[PET-OMat-S (machine-learned potential)] γ-Nb4N3 (I4/mmm), +0.75% biaxial strain in the (110) plane: energy relative to the unstrained cell = 2.015 meV/atom, mean in-plane stress, positive in tension = 3.366 GPa
[PBEsol] HgZnSeTe (P3m1), on the lattice of CdZnSeTe (remark: without LO-TO splitting): highest zone-center phonon frequency = 208 cm⁻¹
[HSE06@PBE] trigonal AlBN2 (#156), under +2.25% shear between [1-100] and [11-20]: calculated smallest direct gap = 6.334 eV
[SevenNet-l3i5 (machine-learned potential)] Pb2GaNbO6 (P4/mmm): formation energy = -1.8 eV per atom
[B3LYP] tetragonal K2PbSnBr6 (#123): calculated smallest direct gap = 1.893 eV
[PBEsol] BaRh2Ge2 (I4/mmm): density = 7.942 g/cm³, mean distance to the nearest neighbour = 2.624 Å, lattice constant a = 4.172 Å, lattice constant c = 11.73 Å, mean distance from the Ba site to its 16 nearest neighbours = 3.498 Å
[PBE+U] AuSbO2 (R-3m), on the lattice of AuAlO2: density of states within about 0.2 eV of the Fermi level = 0.446 states/eV per atom, mean Fermi velocity = 4.653 10⁵ m/s
[LDA] rhombohedral Li2SnMoO6 (#148): lattice constant a = 5.040 Å, lattice constant c = 13.90 Å, density = 5.288 g/cm³, mean distance to the nearest neighbour = 1.919 Å, shortest distance from O to its first shell of neighbours = 1.901 Å, longest distance from O to its first shell of neighbours = 2.044 Å
[PBEsol] orthorhombic CuInPI (#24), -3% (100) biaxial strain: lattice constant a = 5.969 Å, lattice constant b = 5.830 Å, lattice constant c = 11.82 Å, density = 5.430 g/cm³, mean distance to the nearest neighbour = 2.403 Å, shortest distance from I to its first shell of neighbours = 2.679 Å
[SevenNet-l3i5 (machine-learned potential)] trigonal Ta3Hf3C2N (#143): formation energy = -0.8 eV per atom
[PBE] MnS (P63/mmc): volume = 16 Å³ per atom [experiment: MnS (F-43m): volume = 21.95 Å³/atom (diffraction)]
[GW (G₀W₀@PBE)] rhombohedral ordered Ga0.5Al1.5O3 (#146): calculated smallest direct gap = 7.061 eV [experiment: Ga0.5Al1.5O3 (alloy, R-3c): band gap = 7.88 eV (film, XPS energy-loss onset)]
[PBE] trigonal Ge2SbGaTe5 (#156), -0.8% (0001) biaxial strain: density of states within about 0.2 eV of the Fermi level = 0.302 states/eV per atom
[rev-vdW-DF2] orthorhombic Si (#63) (remark: doubtful: the k-mesh, or the interpolation on it, may be too coarse): density of states within about 0.4 eV of the Fermi level = 0.389 states/eV per atom
[MACE-MPA-0 (machine-learned potential)] orthorhombic Mn2FePtNi4 (#25), +3% (010) biaxial strain: volume = 13 Å³ per atom
[GFN1-xTB (tight binding)] zinc-blende BP (F-43m): Vickers hardness (empirical estimate) = 20.38 GPa, longitudinal speed of sound in a polycrystal = 10.88 km/s, transverse speed of sound in a polycrystal = 6.825 km/s, elastic Debye temperature = 978.0 K [experiment: microindentation hardness = 37 GPa (sphalerite (L.T.)), Debye temperature = 985 K]
[TPSS] tetragonal NaLaZr2O6 (#123) (remark: doubtful): hole mass (harmonic mean over directions) = 1.681 m_e
[r2SCAN+rVV10] trigonal VSn2S5Se (#156): calculated band gap = 0.0 eV
[GLLB-SC] Ta2NbVO10 (Pm) (remark: doubtful): mean electron effective mass = 2.68 electron masses
[PBE] monoclinic ordered Hf0.8Ti0.2O2 (#12): calculated smallest direct gap = 1.936 eV
[MACE-MPA-0 (machine-learned potential)] trigonal Ga2AlNAs2 (#156): shear modulus (Hill average) = 33.15 GPa, Young's modulus (Hill average) = 87.74 GPa, elastic constant C11 = 116.1 GPa, elastic constant C12 = 55.00 GPa, elastic constant C13 = 59.71 GPa, elastic constant C33 = 179.6 GPa
[MACE-MPA-0 (machine-learned potential)] tetragonal W4N3 (#139): lowest optical phonon at the zone centre (negative if imaginary) = -218.3 cm⁻¹
[PBEsol] GeSe, 2D sheet, +0.75% equibiaxial in-plane strain: calculated smallest direct gap = 0.958 eV
[MS2] WHfS3Te (P3m1): calculated band gap = 0.0 eV
[r²SCAN] pyrochlore Bi2Ru2O7, -0.5% (110) biaxial strain: energy relative to the unstrained cell = 0.786 meV/atom, mean in-plane stress, positive in tension = -1.880 GPa
[PBE] cubic KNbO3 (#221), under uniaxial strain of +2.4% in the [111] direction: calculated band gap = 1.5 eV
[LDA] Pt3Pd (Cmmm), +1% uniaxial strain along [100]: density of states within about 0.2 eV of the Fermi level = 1.796 states/eV per atom
[PBEsol] orthorhombic Ta3VO10 (#38): volume = 16 Å³ per atom
[PBE+D3] rhombohedral Al5PAs3Sb (#160): mean electron effective mass = 0.33 electron masses
[PBEsol] monoclinic Zr2Ti2CoPt (#12), +2% (100) biaxial strain: density of states within about 0.2 eV of the Fermi level = 0.934 states/eV per atom, energy relative to the unstrained cell = 8.324 meV/atom, mean in-plane stress, positive in tension = 4.103 GPa
[GW (G₀W₀@PBE)] wurtzite BAs (#186), -1% (0001) biaxial strain: calculated smallest direct gap = 3.086 eV [experiment: unstrained BAs (zinc blende, F-43m): smallest direct gap = 4.12 eV (300 K, spectroscopic ellipsometry)]
[PBEsol] trigonal In2AlAs2Sb (#156), at p = 6 GPa (remark: without LO-TO splitting): highest zone-center phonon frequency = 370 cm⁻¹